Computed values

Calculations on SrBa$_2$O$_3$ (Immm) with r2SCAN+D3(BJ) yield a formation energy per atom of -2.88 eV/atom. With PET-OMat-S (machine-learned potential), we obtain for FeTi$_4$ (I4/m) a formation energy per atom of -0.16 eV/atom. Calculations on Pd2AuGa2 (P4/mbm) with r2SCAN yield a formation energy per atom of -0.49 eV/atom. Measurements on NbSn0.3333 (alloy, Pm-3n) find a formation enthalpy of -21.59 kJ/mol, or -0.1678 eV/atom (298 K, Knudsen effusion mass spectrometry at high temperature). Calculations on A15 SnNb$_3$ with PBEsol yield a formation energy per atom of -0.22 eV/atom. With r2SCAN-L, we obtain for WSeTe (Pmmn) (remark: doubtful: it includes the strain energy of another functional's geometry) a formation energy per atom of -0.32 eV/atom. Calculations on RbCdInIBr5 (P1) with PBEsol yield a formation energy per atom of -1.15 eV/atom. Calculations on Ir$_3$Ti$_4$ (P$\bar{1}$) with PBEsol yield a formation energy per atom of -0.79 eV/atom. With vdW-DF2, we obtain for Sn$_4$Pd$_2$Ir (R$\bar{3}$m) (remark: doubtful: it includes the strain energy of another functional's geometry) a formation energy per atom of -0.12 eV/atom. With LDA, we obtain for BaSrPBr (R3m) (remark: doubtful: it includes the strain energy of another functional's geometry) a formation energy per atom of -1.70 eV/atom. Calculations on ZnHfO3 (Pnma) with LAK (remark: doubtful: it includes the strain energy of another functional's geometry) yield a formation energy per atom of -2.98 eV/atom. Calculations on Sr2BiSbO6 (R3) with r2SCAN yield a formation energy per atom of -2.25 eV/atom. Calculations on ZnAgY$_4$ (P4/mmm) with HSE06 (remark: doubtful: it includes the strain energy of another functional's geometry) yield a formation energy per atom of -0.23 eV/atom. With LDA, we obtain for Ag$_2$Au$_4$Pd$_5$ (P$\bar{1}$) (remark: doubtful: it includes the strain energy of another functional's geometry) a formation energy per atom of -0.05 eV/atom. Calculations on CuTaGe (Pnma) with PBEsol yield a formation energy per atom of -0.24 eV/atom. With HSE06, we obtain for Sc$_3$Y$_4$ (I4/mmm) (remark: doubtful: it includes the strain energy of another functional's geometry) a formation energy per atom of 0.12 eV/atom. With MS2, we obtain for HfZrTi4N6 (Cm) (remark: doubtful: it includes the strain energy of another functional's geometry) a formation energy per atom of -1.81 eV/atom.